First-principles data

According to DFT (PBEsol), AlPd3 (space group #221) has a V/N of 14.3 Å^3/atom.
According to DFT-LDA, V4N (space group #221) (biaxial ε_∥ = -0.5%, (110) plane) has a V/N of 11.4 Å^3/atom.
At the PBE+U level, Rb2Ag3CrO4 (space group #72) shows a V/N of 20.7 Å^3/atom.
According to DFT (PBEsol), Pt2Mo-type VNi2 (biaxial ε_∥ = +3.6%, (001) plane) has a V/N of 11.5 Å^3/atom. In the lab, unstrained VNi2 (Immm) shows a volume of 11.57 Å³/atom (diffraction).